First-principles data

S1 Sb2 Se1 Te1, 2D slab, +4.5% biaxial strain in its plane / HSE06@PBE / calculated band gap: 0.95 eV
Al4PAs2Sb (Pmm2), +2% biaxial strain in the (001) plane / HSE06@PBE / calculated band gap: 1.41 eV
Al1 Ga2 Sb3 (Cm) / PBE0 / calculated band gap: 1.42 eV
Cd1 Hg1 Se1 Te1 (P3m1), -1% uniaxial strain along [0001] / DFT (PBEsol) / calculated band gap: 0.00 eV
Ga2S3 (R-3c) / HSE06@PBE / calculated band gap: 1.42 eV; vs measured: Ga2S3 (monoclinic, Cc): band gap = 3.05 eV (single crystal, 300 K, thermoreflectance)
SnSiO4 (Cmmm) / mBJ / calculated band gap: 3.43 eV
Au1 Sb1 Se1 Te1 (R3m) / LAK / calculated band gap: 0.00 eV
zinc blende aluminum monophosphide (F-43m) / DFT-LDA / calculated band gap: 1.43 eV; vs measured: band gap = 2.4 eV (300 K)
α-tungsten monoboride, -2% biaxial strain in the (001) plane / DFT (PBEsol) / calculated band gap: 0.00 eV; vs measured: unstrained WB (I41/amd): band gap = 0 eV (a metal, no gap)
Ag3PO4 (trisilver phosphate) (C2/c) / HSE06@PBE / calculated band gap: 1.63 eV
MnP-type PdSn, -1% biaxial strain in the (100) plane / DFT (r2SCAN) / calculated band gap: 0.00 eV; vs measured: unstrained PdSn (B31, Pnma): band gap = 0 eV (a metal, no gap)
Hf2 N5 Ti2 Zr1 (Imm2), +3% biaxial strain in the (001) plane / DFT (PBE) / calculated band gap: 0.00 eV
Zr3Si3N8 (R3) / RPBE / calculated band gap: 2.48 eV
LiNbO3-type lithium metatantalate / DFT-LDA / calculated band gap: 3.68 eV; vs measured: band gap = 4.7 eV
Cs2S (dicesium sulfide) (P63/mmc), on the lattice of Cs2Se / B3LYP / calculated band gap: 3.44 eV
Al1 Se2 Tl1 (I4/mcm) / GW (G0W0@PBE) / calculated band gap: 1.10 eV
Cl6 K2 Rb1 Sb1 (Fm-3m) / HSE06@PBE / calculated band gap: 4.08 eV
cubic perovskite strontium tin oxide / rev-vdW-DF2 / calculated band gap: 0.70 eV; vs measured: SrSnO3 (perovskite, Pnma): optical gap = 4.06 eV
HfSi4CGe4 (R3m) / LDA+SOC / calculated band gap: 0.00 eV
Ge5 Si1 Sn2 (P3m1), -2.4% biaxial strain in the (0001) plane, other dimensions held / DFT (PBE) / calculated band gap: 0.00 eV
Cd5 O6 Zn1 (P-3m1) / DFT-LDA / calculated band gap: 0.00 eV; vs measured: Cd5 O6 Zn1 (alloy, Fm-3m): band gap = 1.09 eV (film, ARPES)
wurtzite indium mononitride (P63mc), -1.5% biaxial strain in the (11-20) plane / DFT (PBEsol) / calculated band gap: 0.00 eV; vs measured: unstrained InN (P63mc): band gap = 0.7 eV (300 K, direct)
Hf5 N6 Nb1 (P-3m1) / DFT (PBE) / calculated band gap: 0.00 eV
Cd5 Hg1 Te6 (P3m1) / HSE06+D3(BJ)-ATM / calculated band gap: 1.17 eV
cubic perovskite CsCdF3 (Pm-3m), +2% biaxial strain in the (001) plane, other dimensions held / HSE06@PBE / calculated band gap: 5.13 eV
Ge2 Sb1 Sc1 Te5 (P3m1) / PBE+rVV10L / calculated band gap: 0.42 eV
F6 Rb1 Sn1 Tl1 (P3m1), on the lattice of CsTlSnF6 / DFT (PBEsol) / calculated band gap: 4.67 eV
tetragonal perovskite lead(II) titanate, +2.4% biaxial strain in the (100) plane / DFT (PBE) / calculated band gap: 2.03 eV
GeSb2Te4 (GST-124) (R-3m), -2.4% biaxial strain in the (0001) plane / DFT (r2SCAN) / calculated band gap: 0.00 eV
Mg2ZnO3 (P-6m2), +1% biaxial strain in the (0001) plane / HSE06@PBE / calculated band gap: 3.62 eV
monoclinic GaAlO3, -1% biaxial strain in the (001) plane / HSE06@PBE / calculated band gap: 5.28 eV; vs measured: GaAlO3 (alloy, R-3c): band gap = 6.45 eV (film, XPS energy-loss onset)
H3 O3 Sc1 (P63/m) / B3LYP / calculated band gap: 6.56 eV